Formula	Space group	System	Functional	Result	measured
Cs2TeCl2Br4	I4/mmm	-	DFT-r2SCAN	calculated lowest direct bandgap 2.622 eV	-
LiZrPdIn	F-43m	-	DFT-r2SCAN	calculated lowest direct bandgap 1.266 eV	-
CuBC4N4	P-43m	-3% uniaxial strain along [001]	DFT-HSE06	calculated lowest direct bandgap 4.906 eV; strain energy per atom 0.673 meV atom⁻¹; applied uniaxial stress (σ > 0 for tension) -0.460 GPa	-
Y2AlGaN4	C2/m	-	mTASK	calculated lowest direct bandgap 2.788 eV	-
Rb3WO3F3	R3	+1.5% shear, axes [1-100] and [11-20]	HISS	calculated lowest direct bandgap 6.938 eV	-
GaBP2	P3m1	-1% uniaxial strain along [1-100]	DFT-HSE06	calculated lowest direct bandgap 1.816 eV	-
LiBSiS4	I-4	-	DFT-HSE06	calculated lowest direct bandgap 4.025 eV	-
Ba2LaNbO6	C2/m	-2% uniaxial strain along [100]	TASK	calculated lowest direct bandgap 4.344 eV	-
ZnAl2GeO6	R3	with the lattice vectors of ZnAl2SnO6	GW (G0W0 from HSE06)	calculated lowest direct bandgap 6.071 eV	-
Na3PS3	R3m	-	GW (G0W0 from LDA)	calculated lowest direct bandgap 4.063 eV	-
Bi2O3	P-421c	-	DD-RSH-CAM+SOC	calculated lowest direct bandgap 3.044 eV	band gap 2.58 eV (β, tetragonal)
YZnPO	R-3m	-	HISS	calculated lowest direct bandgap 2.358 eV	-
monocalcium aluminate	P21/m	uniaxial strain ∥ [100]: -2.4%	DFT-r2SCAN	calculated lowest direct bandgap 5.812 eV	-
Cs2LiLuCl6	Fm-3m	-	DFT-HSE06	calculated lowest direct bandgap 6.787 eV	-
MgYScHfO6	R3	-3.6% biaxial strain in the (0001) plane, other dimensions held	MVS	calculated lowest direct bandgap 5.542 eV	-
Ga3AlPSb3	Cm	+2% equibiaxial strain in (010), other strain components zero	r2SCAN+D4	calculated lowest direct bandgap 0.273 eV	-
Ruddlesden-Popper barium orthoplumbate	I4/mmm	-	DFT-r2SCAN	calculated lowest direct bandgap 2.243 eV	-
SrSnSe2	R-3m	-	r2SCAN0	calculated lowest direct bandgap 2.381 eV	-
KSrCO3F	P-6m2	-3% biaxial strain in the (0001) plane, other dimensions held	HSE06@PBE	calculated lowest direct bandgap 6.100 eV	unstrained KSrCO3F (P-6m2): optical gap 6.36 eV (single crystal, UV transmission cut-off wavelength)
Cs3Ag2Cl2Br3	I4/mmm	uniaxial strain ∥ [110]: -1%	DD-r2SCANH+SOC	calculated lowest direct bandgap 5.652 eV	-
GaBNAs	P-6m2	-1% (0001) biaxial strain	GW (G0W0 from r2SCAN)	calculated lowest direct bandgap 0.584 eV	-
AgCdVSO3	P1	with the lattice vectors of AgZnVSO3	DFT-HSE06	calculated lowest direct bandgap 2.897 eV	-
CsH2N	P21/m	-	r2SCAN+D4	calculated lowest direct bandgap 2.606 eV	-
matlockite-type PbFI	-	-	DFT-HSE06	calculated lowest direct bandgap 3.204 eV	-
Ge6SiO8	F-43m	-	DD-r2SCANH	calculated lowest direct bandgap 4.396 eV; median ħω of optical transitions 8.424 eV	-
Li2TlAsI6	R-3	-1% uniaxial strain along [0001]	DFT-HSE06	calculated lowest direct bandgap 2.657 eV	-
Ba2LaTaO6	C2/m	P = 10 GPa	DFT-HSE06	calculated lowest direct bandgap 5.332 eV	-
GaAl3N4	Amm2	under uniaxial strain of +2% in the [100] direction, other dimensions fixed	rSCAN	calculated lowest direct bandgap 3.874 eV	Al0.75Ga0.25N (alloy, wurtzite, P63mc): band gap 5.25 eV (film, 300 K, deep-UV photoluminescence)
Al3P2As	I-4m2	+3% (001) biaxial strain	WC	calculated lowest direct bandgap 1.619 eV	-
K2CdGeTe4	I-4	-	rev-vdW-DF2	calculated lowest direct bandgap 1.040 eV	-
InAl3N4	Amm2	-	vdW-DF2	calculated lowest direct bandgap 2.355 eV	-
barium disulfide	Immm	+1.2% (010) biaxial strain	DD-PBE0	calculated lowest direct bandgap 2.939 eV	-